According to PBEsol, PTaO4 (space group Cmmm) (+2% uniaxial strain along [010]) has a lowest optical phonon frequency at Γ (imaginary shown as negative) of 155.7 cm⁻¹.
According to PET-OMAD-S (machine-learned potential), ordered Ge1.5Si1.5N4 (space group P-6) has an enthalpy of formation of -0.7 eV per atom.
According to PET-OMat-S (machine-learned potential), cadmoselite (cadmium selenide) has an enthalpy of formation of -0.6 eV per atom. As measured, it has a formation enthalpy of -136.1 kJ/mol (298 K).
According to Stillinger-Weber (force field), ordered Cd0.8Hg0.2S (space group Cm) (remark: without LO-TO splitting) has a highest Γ-point phonon frequency of 378 cm⁻¹.
According to r²SCAN, silver telluride (space group I4/mmm) has a G_H of 2.00 GPa, an E_VRH of 5.93 GPa, a relative energy vs. the P21/c polymorph of 43.76 meV atom⁻¹, a Hill-averaged Poisson ratio of 0.482, a longitudinal sound velocity v_l (polycrystalline) of 2.747 km/s and a transverse elastic wave velocity in the polycrystal of 0.513 km/s.
According to PW91+SOC, a sheet of LaYGeI2 (+1.5% biaxial strain in its plane) (remark: doubtful) has an electron affinity of 4.5 eV.
At the PBEsol level, lutetium scandate (space group P3m1) shows a mass density of 7.570 g/cm³, an average nearest-neighbour interatomic distance of 2.146 Å, a lattice constant a of 3.468 Å, a c lattice constant of 5.642 Å and a Lu-site bond length averaged over the 7 nearest neighbours of 2.287 Å.
According to r²SCAN, In7P5As2 (space group C2) (ordered C2 structure with 48% unlike-atom pairs) has a lattice constant a of 13.33 Å, a unit-cell edge length b of 5.962 Å, a c lattice constant of 9.426 Å, a mass density of 4.962 g/cm³, an average nearest-neighbour interatomic distance of 2.569 Å and a lattice angle β of the conventional cell of 98.12 °.
According to PBE, CoPdGe (space group P-62m) (on the lattice of IrPdGe) has a calculated E_g of 0.0 eV.
According to MACE-MPA-0 (machine-learned potential), CuCo3 (space group Cmmm) has a mean atomic volume of 11 A^3/atom.
According to r²SCAN, B33 ZrNi (space group Cmcm) (at 10 GPa) has a mean density of states in a window of roughly ±0.2 eV centred on E_F of 0.570 states/eV per atom and an average Fermi velocity of 3.574 10⁵ m/s.
At the GFN1-xTB (tight binding) level, SiC (space group P63mc) (-0.8% biaxial strain in the (0001) plane) shows a calculated E_g of 2.2 eV. When unstrained SiC (4H, P63mc) is measured, the band gap is 3.26 eV (indirect).
At the MACE-MPA-0 (machine-learned potential) level, MgSb2O6 (space group Cmmm) shows a G_H of 84.24 GPa, an E_VRH of 212.4 GPa, an energy relative to the P42/mnm ordering of 62.65 meV atom⁻¹, a Hill-averaged Poisson ratio of 0.261, a longitudinal sound velocity v_l (polycrystalline) of 6.759 km/s and a transverse elastic wave velocity in the polycrystal of 3.846 km/s.
At the PBEsol level, YSc3B2N6 (space group Cm) (-2% biaxial strain parallel to (100)) shows an effective mass of electrons of 1.13 mₑ.
At the rigid-ion Morse (force field) level, MgZnO2 (space group Cm) (+3% uniaxial strain along [010]) shows a strain-induced change in total energy of 2.544 meV atom⁻¹ and a tension-positive uniaxial stress of 2.151 GPa.
At the MACE-MPA-0 (machine-learned potential) level, potassium iodide (space group P63/mmc) (pressurized to 2 GPa) shows a mean atomic volume of 40 A^3/atom. In the lab, KI (Fm-3m) at ambient pressure shows a volume of 43.78 Å³/atom (diffraction).